Simulation summary

PBEsol run on Rb2Li2AsBr (R3m) finished: formation energy = -0.68 eV/atom
GFN1-xTB (tight binding) run on Ga3NO3 (P6_3/m), -1.2% isotropic strain within the (10-10) plane finished: energy difference ΔE with respect to the unstrained lattice = 1.900 meV atom⁻¹, average in-plane stress (tensile positive) = -1.820 GPa
PBEsol run on ordered Cd0.5Hg0.5Se0.5Te0.5 (R3m), ε_[0001] = +0.5%, uniaxial finished: cell volume per atom = 31.6 Å³/atom
MS2 run on CrCl3 (chromium(III) chloride), two-dimensional crystal, -1.5% equibiaxial in-plane strain finished: net magnetization = 0.75 μ_B/atom
PBE run on Rb2Cs2PI (R-3m) finished: D_calc = 2.932 g/cm3, average nearest-neighbour interatomic distance = 3.556 angstrom, unit-cell parameter a = 6.104 angstrom, lattice parameter c = 31.32 angstrom, mean bond length between the I site and its 8 nearest neighbours = 4.112 angstrom
SevenNet-0 (machine-learned potential) run on TaCdSe2 (P-6m2) finished: elastic constant C44 = 14.59 GPa, ν (Hill average) = 0.322
GFN1-xTB (tight binding) run on ordered In0.8Al0.2P (R3m) finished: VRH shear modulus G = 26.41 GPa, E_VRH = 70.08 GPa, elastic constant C11 = 105.8 GPa, elastic constant C12 = 50.81 GPa, elastic constant C13 = 44.27 GPa, elastic constant C33 = 117.3 GPa
MACE-MPA-0 (machine-learned potential) run on ordered Cd0.25Zn0.75O (P-43m) finished: bulk elastic modulus = 116 GPa
PET-MAD-S 1.6 (machine-learned potential) run on B2NP (R3m) finished: bulk elastic modulus = 226 GPa
PBEsol run on B2 W0.5Mo0.5 (Pm-3m) finished: average DOS within approximately ±0.4 eV of the Fermi level = 0.547 states/eV per atom, E − E(Cmmm ordering) = -8.025 meV atom⁻¹
PBEsol run on ScPS4 (I-4) finished: cell volume per atom = 21.1 Å³/atom
MACE-MPA-0 (machine-learned potential) run on KRbGe2O3 (R-3m) (remark: without LO-TO splitting) finished: top zone-centre optical mode = 690 cm-1
EAM (force field) run on fluorite-type Al2Cu, P = 20 GPa finished: lowest zone-center optical phonon frequency (negative if imaginary) = 286.4 cm-1
PET-OMAD-S (machine-learned potential) run on CsLuAg8Sb4 (C2/m) (remark: without LO-TO splitting) finished: top zone-centre optical mode = 178 cm-1
r2SCAN run on InAlAs2 (P3m1) finished: elastic-constant Debye temperature TD = 306.0 K
PET-MAD-S 1.6 (machine-learned potential) run on SiO2 (silica) (Ima2), ε_[100] = +1.5%, uniaxial finished: energy difference ΔE with respect to the unstrained lattice = 0.271 meV atom⁻¹, uniaxial stress σ (positive in tension) = 0.360 GPa
SevenNet-l3i5 (machine-learned potential) run on Bi3AsO7 (P-1) finished: cell volume per atom = 14.6 Å³/atom
r2SCAN run on BrF3 (Cmc21), +3% uniaxial strain along [001], other dimensions held finished: calculated smallest valence-to-conduction band gap at the same k-point = 2.932 eV
PBEsol run on Mn3Fe3Sn2 (P-6m2), +0.5% isotropic strain within the (0001) plane finished: net magnetization = 1.39 μ_B/atom
TPSS run on InAu7O4 (C2/m), +1% biaxial strain in the (100) plane finished: energy difference ΔE with respect to the unstrained lattice = 0.186 meV atom⁻¹, average in-plane stress (tensile positive) = 0.172 GPa
SevenNet-l3i5 (machine-learned potential) run on tetragonal scheelite BiVO4 (I41/a), +1.5% uniaxial strain along [110], other dimensions held finished: energy difference ΔE with respect to the unstrained lattice = 1.824 meV atom⁻¹, uniaxial stress σ (positive in tension) = 2.916 GPa
PBEsol run on CuGaSTe (R3m) finished: lowest zone-center optical phonon frequency (negative if imaginary) = 46.85 cm-1
PBEsol run on alpha-cobalt (P6_3/mmc), P = 20 GPa finished: cell volume per atom = 9.7 Å³/atom [expt.: Co (P63/mmc) at ambient pressure: volume = 11.08 Å³/atom (diffraction)]
PBEsol run on eta2-AlCu (C2/m) finished: average DOS within approximately ±0.2 eV of the Fermi level = 0.205 states/eV per atom
PBE run on ordered Hg0.5Zn0.5Te (P-4m2), ε_[001] = -4.5%, uniaxial finished: lowest zone-center optical phonon frequency (negative if imaginary) = 30.11 cm-1
LDA run on BHfN2Cl (I-4m2) finished: lowest zone-center optical phonon frequency (negative if imaginary) = 163.4 cm-1, average ε∞ = 6.122, zero-frequency electronic refractive index (directional average) = 2.474, birefringence (ne − no) = 0.043
PBE run on Zr2N2S (P-3m1) (remark: without LO-TO splitting) finished: top zone-centre optical mode = 575 cm-1
rev-vdW-DF2 run on Mo3VTe8 (P-6m2), -3% biaxial strain in the (0001) plane finished: net magnetization = 0.07 μ_B/atom
PBEsol run on GeZnO2 (P3m1) (remark: without LO-TO splitting) finished: top zone-centre optical mode = 540 cm-1
PBE+D3(BJ) run on NbPI (P-6m2), +1.5% isotropic strain within the (0001) plane finished: unit-cell parameter a = 3.600 angstrom, lattice parameter c = 11.68 angstrom, D_calc = 6.352 g/cm3, average nearest-neighbour interatomic distance = 2.655 angstrom, smallest first-neighbour distance of niobium = 2.485 angstrom, largest Nb–ligand distance in the first coordination shell = 2.825 angstrom
PBE+D3(BJ) run on PbI2 (lead iodide), two-dimensional crystal, +1% equibiaxial in-plane strain (remark: without LO-TO splitting) finished: top zone-centre optical mode = 123 cm-1
r2SCAN+D3(BJ) run on ordered Hf0.6Zr0.4STe (P3m1), +1% isotropic strain within the (0001) plane finished: relative change in the (0001) interplanar spacing = -0.581 %